At the PBE+D3(BJ) level, monoclinic WMo2HfTe8 (tungsten molybdenum hafnium telluride) in Pm, no. 6 shows a cell volume per atom of 24.7 Å³ per atom. According to MACE-MPA-0 (machine-learned potential), trigonal ordered In0.75Ga0.125Al0.125N in P3m1, no. 156 ((0001)-plane biaxial strain: +1.5%) has a cell volume per atom of 15.0 Å³ per atom. At the DFT-PBE level, Ta in Fm-3m shows a cell volume per atom of 18.8 Å³ per atom. When Ta (P-421m) is measured, the volume is 18.41 Å³/atom (diffraction). According to PBE+U, rhombohedral Na2O8SeV3 in R-3m, no. 166 has a cell volume per atom of 12.2 Å³ per atom. At the DFT (LDA) level, trigonal PSe in P-3m1, no. 164 (uniaxial strain ∥ [11-20]: +2.25%) shows a cell volume per atom of 19.1 Å³ per atom. According to PET-OMAD-S (machine-learned potential), orthorhombic Ta2WMo2 intermetallic in Fmmm, no. 69 has a cell volume per atom of 16.2 Å³ per atom. According to DFT-r2SCAN, cubic O3PbTi in Pm-3m, no. 221 has a cell volume per atom of 12.2 Å³ per atom. Experimentally, O3PbTi (P4mm) has a volume of 12.62 Å³/atom (298 K, diffraction). According to DFT-PBEsol, orthorhombic ClCuGaP in I212121, no. 24 ((100)-plane biaxial strain: -1%) has a cell volume per atom of 19.9 Å³ per atom.